* In6AuAg2Ni3Pd3 [R3, No. 146]: DFT (r2SCAN) formation energy -0.26 eV/atom
* Pd2SeTeS2 [P1]: rVV10 mean distance from Te to its nearest neighbour 2.525 Å
* IrTiSc, (001) thin film, thickness ≈ 8 Å, indices referred to the ordered cell: HSEsol work function 3.20 eV
* NbHf2TiO8 [Pmm2, No. 25], Ta atom occupying a Hf lattice site (Ta_Hf) (site 2 of 2), 1 of 4 replaced: MACE-MPA-0 (machine-learned potential) substitution energy 2.52 eV
* ScCo3B2 [P6/mmm]: DFT (r2SCAN) lattice constant a 4.886 Å, lattice constant c 2.913 Å; vs measured: a = 4.889, c = 2.977 Å (diffraction)
* Sr2CoOsO6 [I4/m], (100) surface, 11.0 Å film: hybrid DFT (HSE06) (remark: doubtful) net magnetic moment 0.00 μB/atom
* PtCo2Si2 [P4/mbm, No. 127]: DFT (r2SCAN) volume 11.6 Å³/atom
* SnNiSb(010) surface [Pmn2_1, No. 31], t_film = 10.9 Å: PBEsol+DMFT largest lasting moment of a d shell in the paramagnet 0.070 μB, largest instantaneous moment of a d shell 0.969 μB, mass enhancement of the quasiparticles 1.106
* Sn2Al3RhSc3(10-10) surface [P-62m, No. 189], t_film = 18.0 Å: HISS work function 3.84 eV
* MoW2(010) surface [Cmcm, No. 63], t_film = 13.3 Å: DFT (r2SCAN) density of states within about 0.2 eV of the Fermi level 0.612 states/eV per atom
* ZrSeTe [P2_1/m, No. 11], isolated sheet, 1-layer: r²SCAN+D3(BJ) cleavage energy 0.33 J/m2
* Ru2HfSi2(100) surface [I4/mmm, No. 139], t_film = 4.0 Å: DFT (PBEsol) density of states within about 0.2 eV of the Fermi level 1.004 states/eV per atom